First-principles data

PET-OMAD-S (machine-learned potential) run on Ta2NbW3 (space group Cmmm) finished: G_VRH = 65.96 GPa, VRH Young's modulus = 180.4 GPa, Poisson's ratio (Hill) = 0.367, polycrystalline longitudinal elastic wave velocity vl = 4.322 km s⁻¹, polycrystalline transverse sound velocity = 1.978 km s⁻¹, ΘD (elastic) = 260.6 K
EAM (force field) run on FePtPdNi (space group Cmmm) finished: G_VRH = 48.58 GPa, VRH Young's modulus = 134.7 GPa
PET-MAD-S 1.6 (machine-learned potential) run on SrMg2Sb2 (space group P-3m1) finished: G_VRH = 26.33 GPa, VRH Young's modulus = 64.08 GPa, C11 = 74.33 GPa, C12 = 22.66 GPa, C13 = 19.99 GPa, C33 = 66.32 GPa
MACE-MPA-0 (machine-learned potential) run on TaWTiN3 (space group P-62m) finished: G_VRH = 72.99 GPa, VRH Young's modulus = 201.6 GPa, highest Γ-point phonon frequency of the simulation cell = 540.5 1/cm, total-energy difference E − E(ordered P-6) = -20.95 meV/atom, Poisson's ratio (Hill) = 0.381, polycrystalline longitudinal elastic wave velocity vl = 5.611 km s⁻¹
MACE-MPA-0 (machine-learned potential) run on Hf2ZrNbN4 (space group Pmm2) finished: G_VRH = 109.8 GPa, VRH Young's modulus = 289.9 GPa, Poisson's ratio (Hill) = 0.320, polycrystalline longitudinal elastic wave velocity vl = 6.258 km s⁻¹, polycrystalline transverse sound velocity = 3.218 km s⁻¹, ΘD (elastic) = 472.8 K
LDA run on In4BP4As (space group Imm2) finished: G_VRH = 30.67 GPa, VRH Young's modulus = 81.27 GPa, Poisson's ratio (Hill) = 0.325, hardness (Vickers, empirical estimate) = 4.632 GPa, polycrystalline longitudinal elastic wave velocity vl = 4.868 km s⁻¹, polycrystalline transverse sound velocity = 2.480 km s⁻¹
MACE-MPA-0 (machine-learned potential) run on CoAg3 (space group P-6m2) finished: G_VRH = 32.92 GPa, VRH Young's modulus = 88.99 GPa, C11 = 160.1 GPa, C12 = 96.09 GPa, C13 = 57.76 GPa, C33 = 159.3 GPa
SevenNet-0 (machine-learned potential) run on PdCuSn2 (space group P-3m1) finished: G_VRH = 15.19 GPa, VRH Young's modulus = 43.15 GPa, C11 = 100.3 GPa, C12 = 89.70 GPa, C13 = 73.97 GPa, C33 = 138.4 GPa
SevenNet-l3i5 (machine-learned potential) run on Cs3Bi (space group Fm-3m) finished: G_VRH = 6.76 GPa, VRH Young's modulus = 18.22 GPa, C11 = 25.27 GPa, C12 = 17.30 GPa, C44 = 9.63 GPa, Poisson's ratio (Hill) = 0.348
PBE+D3(BJ) run on HgZnSe2 (space group P3m1) (remark: doubtful) finished: G_VRH = 16.40 GPa, VRH Young's modulus = 44.63 GPa, C11 = 71.48 GPa, C12 = 44.21 GPa, C13 = 37.43 GPa, C33 = 101.0 GPa
EAM (force field) run on Fe3Co3Pt2 (space group Pmmm) finished: G_VRH = 41.59 GPa, VRH Young's modulus = 115.7 GPa, Poisson's ratio (Hill) = 0.391, polycrystalline longitudinal elastic wave velocity vl = 4.251 km s⁻¹, polycrystalline transverse sound velocity = 1.799 km s⁻¹, ΘD (elastic) = 265.5 K
MACE-MPA-0 (machine-learned potential) run on AlB2P2Sb (space group P3m1), on the lattice of AlB2P2As finished: G_VRH = 34.12 GPa, VRH Young's modulus = 96.12 GPa, C11 = 213.5 GPa, C12 = 141.2 GPa, C13 = 150.6 GPa, C33 = 282.7 GPa
MACE-MPA-0 (machine-learned potential) run on ordered MgSn0.5Ge0.5O3 (space group R3) finished: G_VRH = 80.55 GPa, VRH Young's modulus = 205.0 GPa, C11 = 297.1 GPa, C12 = 119.9 GPa, C13 = 75.03 GPa, C33 = 235.1 GPa
MACE-MPA-0 (machine-learned potential) run on Ni9Pt2Co (space group P4/mmm) finished: G_VRH = 97.32 GPa, VRH Young's modulus = 254.2 GPa, C11 = 304.3 GPa, C12 = 175.7 GPa, C13 = 176.7 GPa, C33 = 301.0 GPa
CHGNet 0.3.0 (machine-learned potential) run on LaSe (space group Fm-3m), on the lattice of LaS finished: G_VRH = 17.44 GPa, VRH Young's modulus = 49.76 GPa, C11 = 211.8 GPa, C12 = 63.58 GPa, C44 = 2.34 GPa, Poisson's ratio (Hill) = 0.427
PET-OMat-S (machine-learned potential) run on NbNiCo2 (space group P4/mmm) finished: G_VRH = 109.2 GPa, VRH Young's modulus = 278.0 GPa, C11 = 309.1 GPa, C12 = 143.2 GPa, C13 = 157.2 GPa, C33 = 304.6 GPa
PET-OMat-S (machine-learned potential) run on ordered CdS0.5Se0.5 (space group P3m1) finished: G_VRH = 16.09 GPa, VRH Young's modulus = 43.48 GPa, C11 = 70.82 GPa, C12 = 40.52 GPa, C13 = 33.62 GPa, C33 = 80.37 GPa
PBEsol run on GaAlNP (space group P3m1) (remark: doubtful) finished: G_VRH = 56.97 GPa, VRH Young's modulus = 147.2 GPa, C11 = 191.5 GPa, C12 = 92.00 GPa, C13 = 62.50 GPa, C33 = 248.6 GPa
PET-OMAD-S (machine-learned potential) run on NaCuSc2Te4 (space group P4/mmm) finished: G_VRH = 26.42 GPa, VRH Young's modulus = 68.50 GPa, C11 = 116.4 GPa, C12 = 16.65 GPa, C13 = 26.14 GPa, C33 = 136.2 GPa
PET-MAD-S 1.6 (machine-learned potential) run on Cu2SnWO6 (space group R-3) finished: G_VRH = 81.53 GPa, VRH Young's modulus = 215.4 GPa, C11 = 337.6 GPa, C12 = 170.0 GPa, C13 = 146.3 GPa, C33 = 239.0 GPa
SevenNet-l3i5 (machine-learned potential) run on rock-salt InAs (space group Fm-3m) finished: G_VRH = 21.51 GPa, VRH Young's modulus = 57.44 GPa, C11 = 103.1 GPa, C12 = 35.47 GPa, C44 = 15.76 GPa, Poisson's ratio (Hill) = 0.335; vs experimental value: InAs (F-43m): shear modulus = 29.5 GPa (isotropic average of measured elastic constants), Young's modulus = 76 GPa (polycrystal), Poisson's ratio = 0.28 (polycrystal)
PET-OMAD-S (machine-learned potential) run on wurtzite Si0.5Ge0.5 finished: G_VRH = 47.14 GPa, VRH Young's modulus = 117.4 GPa, energy relative to zinc blende = 3.91 meV/atom
GFN1-xTB (tight binding) run on 4H-Si (space group P63/mmc) finished: G_VRH = 45.74 GPa, VRH Young's modulus = 116.0 GPa, C11 = 150.7 GPa, C12 = 55.48 GPa, C13 = 43.24 GPa, C33 = 166.7 GPa; vs experimental value: Si (Fd-3m): shear modulus = 64.1 GPa, Young's modulus = 160 GPa (300 K, nominal value)
PET-OMat-S+D3(BJ) (machine-learned potential) run on Cd2AsBr (space group R3m) (remark: doubtful: the cell is unstable against strain in DFT) finished: G_VRH = 8.24 GPa, VRH Young's modulus = 22.55 GPa, C11 = 63.61 GPa, C12 = 38.04 GPa, C13 = 12.03 GPa, C33 = 32.32 GPa
EAM (force field) run on B2 nickel monoaluminide finished: G_VRH = 67.58 GPa, VRH Young's modulus = 177.9 GPa, C11 = 198.3 GPa, C12 = 143.1 GPa, C44 = 121.1 GPa, Poisson's ratio (Hill) = 0.316; vs experimental value: shear modulus = 71.5 GPa (polycrystal, 295 K), Young's modulus = 188 GPa (polycrystal, 298 K), C11 = 212 GPa (B2, single crystal, 298 K), C12 = 135.4 GPa (single crystal), C44 = 112 GPa (B2, single crystal, 298 K), Poisson's ratio = 0.31 (single crystal, aggregate average of measured single-crystal constants)
PET-OMAD-S (machine-learned potential) run on Ca4Au2PbBi (space group R-3m) finished: G_VRH = 16.98 GPa, VRH Young's modulus = 44.76 GPa, C11 = 70.57 GPa, C12 = 39.80 GPa, C13 = 27.77 GPa, C33 = 48.63 GPa
PET-OMat-S (machine-learned potential) run on ZrTaSi4 (space group F222) finished: G_VRH = 109.3 GPa, VRH Young's modulus = 263.8 GPa
PBEsol run on ordered Sn0.25Si0.75 (space group P-4m2) finished: G_VRH = 46.52 GPa, VRH Young's modulus = 115.8 GPa, C11 = 144.8 GPa, C12 = 29.53 GPa, C13 = 52.48 GPa, C33 = 122.6 GPa
SevenNet-0 (machine-learned potential) run on NbFe6Si6 (space group P6/mmm) finished: G_VRH = 55.89 GPa, VRH Young's modulus = 153.3 GPa, C11 = 287.8 GPa, C12 = 168.6 GPa, C13 = 128.2 GPa, C33 = 366.2 GPa
MACE-MPA-0 (machine-learned potential) run on InGa2Al3P6 (space group Pm) finished: G_VRH = 41.14 GPa, VRH Young's modulus = 106.5 GPa, Poisson's ratio (Hill) = 0.294, hardness (Vickers, empirical estimate) = 6.212 GPa, polycrystalline longitudinal elastic wave velocity vl = 6.522 km s⁻¹, polycrystalline transverse sound velocity = 3.522 km s⁻¹
Stillinger-Weber (force field) run on zinc-blende ZnS (space group F-43m) finished: G_VRH = 21.84 GPa, VRH Young's modulus = 59.98 GPa, C11 = 104.5 GPa, C12 = 66.16 GPa, C44 = 23.81 GPa, Poisson's ratio (Hill) = 0.373; vs experimental value: shear modulus = 31.5 GPa (cubic), Young's modulus = 75 GPa (zincblende), C11 = 104 GPa (cubic, single crystal), C12 = 64.75 GPa (cubic, single crystal, 293 K), C44 = 44.83 GPa (zinc blende), Poisson's ratio = 0.31 (sphalerite)
PET-OMat-S (machine-learned potential) run on CuVOSe (space group Pmm2) (remark: doubtful: it relaxed to a cell whose proportions differ from the given one's by over 8%) finished: G_VRH = 23.04 GPa, VRH Young's modulus = 63.54 GPa, Poisson's ratio (Hill) = 0.379, polycrystalline longitudinal elastic wave velocity vl = 4.754 km s⁻¹, polycrystalline transverse sound velocity = 2.098 km s⁻¹, ΘD (elastic) = 276.3 K